CsCuBr2I (I4/mmm), at the lattice parameters of CsAgBr2I; DFT (PBEsol); calculated lowest direct band-gap energy E_dir 0.313 eV
Rh4Sb4SeS3 (R3), under biaxial strain of -1.5% in the (0001) plane; SCAN0; calculated lowest direct band-gap energy E_dir 2.738 eV
In7Te10 (R32), pressurized to 6 GPa; TM; calculated lowest direct band-gap energy E_dir 1.163 eV
BNH5Br (Cmc21), at the lattice parameters of BNH5Cl; HSE06+D3; calculated lowest direct band-gap energy E_dir 6.766 eV; median optical transition energy 11.08 eV
HfZr2SiC4 (P3m1), pressurized to 5 GPa; HSE06 hybrid DFT; calculated lowest direct band-gap energy E_dir 1.660 eV; hole effective mass (harmonic mean over directions) 1.095 m_e
BSb (P42/mnm), +1.2% shear, axes [110] and [001]; HSE06 hybrid DFT; calculated lowest direct band-gap energy E_dir 1.342 eV; hole effective mass (harmonic mean over directions) 0.269 m_e; ΔE vs. the undeformed cell 0.670 meV/atom; shearing stress 0.948 GPa
Li4CdN2 (C2/m), under biaxial strain of +1.2% in the (0001) plane; r2SCAN meta-GGA; calculated lowest direct band-gap energy E_dir 1.784 eV
pseudowollastonite-type SrSiO3, uniaxial strain ∥ [010]: +1.2%; HSE06 hybrid DFT; calculated lowest direct band-gap energy E_dir 6.457 eV
HfSn3O8 (P2), pressurized to 6 GPa; r2SCAN meta-GGA; calculated lowest direct band-gap energy E_dir 3.387 eV
Ga7AlS8 (P3m1); r²SCAN0; calculated lowest direct band-gap energy E_dir 3.799 eV
NaSrLaBr6 (P3); HSE03; calculated lowest direct band-gap energy E_dir 4.973 eV
MoO3 (Cmcm), uniaxial strain ∥ [010]: -0.5%; r²SCAN+rVV10; calculated lowest direct band-gap energy E_dir 1.208 eV; vs experiment: MoO3 (orthorhombic alpha-MoO3, Pnma): smallest direct gap = 3.2 eV (nanostructure, diffuse reflectance spectroscopy)
CaSc2O4 (Pnma), [010] axis strained by +4.5%, remaining dimensions unchanged; HSE06 hybrid DFT; calculated lowest direct band-gap energy E_dir 5.198 eV
CsMgIrCl6 (P312); DD-r²SCANH; calculated lowest direct band-gap energy E_dir 5.707 eV; median optical transition energy 12.85 eV
Pb3SnSeTe2S (Pmm2), -0.8% biaxial strain in the (001) plane; GW (G0W0@HSE06) (remark: doubtful: the cells may differ in a second way, such as a distortion that only some of them made, so their differences needn't come from the stated change); calculated lowest direct band-gap energy E_dir 0.432 eV
PbBi2S4 (R-3m), -3% biaxial strain in the (0001) plane, other dimensions held; evGW@r²SCAN; calculated lowest direct band-gap energy E_dir 1.126 eV
Rb2Pt3S4 (Fmmm), under biaxial strain of -3% in the (001) plane; HSE06@PBE; calculated lowest direct band-gap energy E_dir 2.454 eV
rhombohedral BiAlO3 (R3c), ε_biax = +2% in the (10-10) plane, all other strains zero; evGW0@PBEsol; calculated lowest direct band-gap energy E_dir 4.120 eV
Cs2SnF6 (Fm-3m); HISS; calculated lowest direct band-gap energy E_dir 9.362 eV
Li2Lu2Pd2SiGe (R3m); DFT-LDA; calculated lowest direct band-gap energy E_dir 1.045 eV
trigonal Se, +2.25% shear, axes [0001] and [1-100]; TASK; calculated lowest direct band-gap energy E_dir 2.119 eV; vs experiment: unstrained Se (P3221): smallest direct gap = 1.95 eV (at an unstated temperature)
LaAlSe3 (R-3c); HSE06 hybrid DFT; calculated lowest direct band-gap energy E_dir 1.311 eV
WO2F2 (Cmcm); SCAN; calculated lowest direct band-gap energy E_dir 4.120 eV
Ga7AlTeSe7 (P3m1), uniaxial strain ∥ [1-100]: -1%; r²SCAN+D3(BJ); calculated lowest direct band-gap energy E_dir 1.040 eV